Computed values

Experimentally, unstrained NiSi (Pnma) has a volume of 12.15 Å³/atom (diffraction). With r²SCAN, we obtain for MnP-type NiSi (Pnma) ((001)-plane biaxial strain: -1%) a mean atomic volume of 12 Å³/atom.

Calculations on tetragonal AlNbO₄ (P-4m2) with WC yield a theoretical band gap of 2.2 eV.

Calculations on monoclinic MoReP₂Cl₂ (Cm) with PBE+D3(BJ) yield a smallest first-neighbour distance of molybdenum of 2.405 Å and a largest Mo–ligand distance in the first coordination shell of 2.496 Å.

With BLYP, we obtain for normal spinel MgIn₂S₄ (remark: doubtful: it includes the strain energy of another functional's geometry) a ΔHf of -0.8 eV per atom.

With r²SCAN, we obtain for orthorhombic PbBi₂RuO₆ (Pmm2) an a-axis lattice constant of 3.979 Å, a b lattice parameter of 7.342 Å, a c of 5.627 Å, a theoretical density of 8.307 g/cm3, an avg. NN distance rNN of 2.064 Å and a smallest first-neighbour distance of ruthenium of 1.793 Å.

With PBE, we obtain for hexagonal W₂CrN₃ (P-6m2) (in the W₂MoN₃ lattice) a magnetization M of 0.4 μB per atom.

Calculations on zinc-blende ZnS (F-43m) (-0.5% biaxial strain in the (111) plane) with Stillinger-Weber (force field) yield an E(ε) − E(0) of 0.330 meV per atom and a mean in-plane stress σ∥ (positive = tensile) of -0.550 GPa.

Calculations on trigonal InGaP₂ (P3m1) (ε_[11-20] = +2%, uniaxial) with PBE+D3(BJ) yield an E(ε) − E(0) of 2.797 meV per atom and a uniaxial stress (tension positive) of 1.914 GPa.